Simulation summary

We ran PET-MAD-S 1.6 (machine-learned potential) on Hf3TaRh2 in P4/mmm and found that its V/N is 18 Å^3/atom. When pyrochlore lutetium titanate in Fd-3m (at 1.5 GPa) is calculated with HSEsol, the theoretical band-gap energy is 4.3 eV. When InGaAl3P5 in Imm2 (+1% biaxial strain in the (001) plane, other dimensions held) is calculated with PBEsol, the ε(0) is 12. We ran HSE06 on ZnO (zinc oxide) in P63mc (+1% biaxial strain in the (11-20) plane, other dimensions held) (remark: without LO-TO splitting) and found that its top zone-centre optical mode is 566 cm⁻¹. When ordered Cd0.8Hg0.2S in R3m (at 8 GPa) is calculated with HSE06, the theoretical band-gap energy is 1.7 eV. When ZrRu2Si in Fm-3m (-3% uniaxial strain along [001], other dimensions held) is calculated with vdW-DF-cx, the E(ε) − E(0) is 18.75 meV atom⁻¹ and the uniaxial stress σ (positive in tension) is -14.09 GPa. We ran HSE06 on RuPtO4 in Cmmm (at 4 GPa) (remark: doubtful: the run may have ended in a false, metastable or unconverged electronic or spin state) and found that its lowest Γ-point phonon frequency excluding acoustic modes (imaginary reported as negative) is -1301 cm⁻¹. When In3Al2P3As2 in Imm2 (+2% biaxial strain in the (001) plane) is calculated with PET-MAD-S 1.6 (machine-learned potential), the lowest Γ-point phonon frequency excluding acoustic modes (imaginary reported as negative) is 50.26 cm⁻¹. We ran LDA on SnSe2 (tin diselenide) in R-3m and found that its V/N is 25 Å^3/atom. Experimentally, SnSe2 (P-3m1) has a volume of 25.64 Å³/atom (diffraction). When V5Si in Cmmm is calculated with PBEsol, the Debye temperature from elastic constants is 460.1 K. When Ca3Si5 in P-62m is calculated with PBEsol, the bulk elastic modulus is 50 GPa. When AgMgAsS4 in I-4 is calculated with PBEsol, the ε(0) is 10. When Zr2NTe in P63/mmc is calculated with r²SCAN, the bulk resistivity at room temperature is 30 micro-ohm cm. When CsLi2As in R-3m is calculated with QSGW, the theoretical band-gap energy is 1.9 eV. When ordered W1.5Mo0.5Rh in Fmm2 is calculated with PET-MAD-S 1.6 (machine-learned potential), the lowest Γ-point phonon frequency excluding acoustic modes (imaginary reported as negative) is 93.75 cm⁻¹. We ran PET-MAD-S 1.6 (machine-learned potential) on CsSnH in Ama2 (+2.25% shear strain between [010] and [100]) (remark: without LO-TO splitting) and found that its top zone-centre optical mode is 1593 cm⁻¹.